First-principles data

When Li2HfF6 in No. 162 (external pressure of 9 GPa) is calculated with DFT (PBEsol), the atomic volume is 9.8 Å^3/atom. In experiments on Li2HfF6 (P-31m) at ambient pressure, the volume is 11.06 Å³/atom (293 K, diffraction).

We ran HSE06+D3(BJ) on SeS2 in P-3m1 and found that its computed bandgap is 1.11 eV.

We ran r2SCAN meta-GGA on PbGe2Si5 in No. 25 (remark: doubtful: the gap is so narrow that the bands may be crossed or inverted) and found that its computed E_g (direct) is 0.346 eV.

When ZrMnSb in No. 129 is calculated with PBEsol+DMFT, the largest screened d-shell local moment in the paramagnetic phase is 0.495 μ_B, the instantaneous d-shell moment (maximum over sites) is 2.031 μ_B and the mass enhancement m*/m is 1.471.

We ran MS-PBEl on Ni3N2 in No. 167 and found that its DOS near E_F (about ±0.2 eV) is 1.027 states/eV per atom.

We ran HLE17 on Y4SiSe3 in No. 139 and found that its DOS near E_F (about ±0.2 eV) is 0.361 states/eV per atom.

When ScPt2Cd in No. 123 is calculated with HSE06 hybrid DFT, the computed bandgap is 0.00 eV.

We ran MS-B86bl on Ba4BiTe2Br in No. 139 (remark: doubtful) and found that its electron effective mass m* is 0.40 m0.